Calculations on Mg1 Se4 Zn3 [P-43m, #215] with DFT-LDA yield an elastic constant C44 of 31.07 GPa, a Poisson's ratio (Hill average) of 0.343, a longitudinal speed of sound in a polycrystal of 4.435 km/s, a transverse speed of sound in a polycrystal of 2.171 km/s and an elastic Debye temperature of 254.8 K. Calculations on RbNaCdSnS4 [I-4] with PET-OMAD-S (machine-learned potential) yield a shear modulus (Hill average) of 11.12 GPa, a Young's modulus (Hill average) of 29.37 GPa, an elastic constant C11 of 61.23 GPa, an elastic constant C12 of 28.08 GPa, an elastic constant C13 of 17.64 GPa and an elastic constant C33 of 25.68 GPa. Calculations on Be2Hg4TeSe5 [Cm] with MACE-MPA-0+D3(BJ) (machine-learned potential) yield a shear modulus (Hill average) of 18.14 GPa, a Young's modulus (Hill average) of 49.19 GPa, a highest zone-centre vibration of the computed cell of 490.4 cm⁻¹, an energy of mixing from BeHg2Te3 and BeHg2Se3 in the Cmc21 structure of 11.58 meV/atom, a Poisson's ratio (Hill average) of 0.356 and a longitudinal speed of sound in a polycrystal of 3.320 km/s. With mTASK, we obtain for BaTe3 (barium tritelluride) [Cmcm, #63] a mean electron effective mass of 0.36 electron masses. Calculations on Ca2IrCuN2 [Pmmm] with HSE yield a density of states within about 0.2 eV of the Fermi level of 0.114 states/eV per atom. With GGA-PBEsol, we obtain for NaZnAsO4 (sodium zinc arsenate) [I-4, #82] a lowest optical phonon at the zone centre (negative if imaginary) of 128.2 cm⁻¹. With r²SCAN, we obtain for δ′-niobium nitride a bulk modulus of 334 GPa. Experimentally, NbN (hexagonal epsilon-NbN, P63/mmc) has a bulk modulus of 373.3 GPa (ceramic, 300 K, ultrasonic interferometry). Calculations on MnSb2 (manganese diantimonide) [I4/mcm, #140] with MACE-MPA-0 (machine-learned potential) yield a formation energy of 0.06 eV per atom.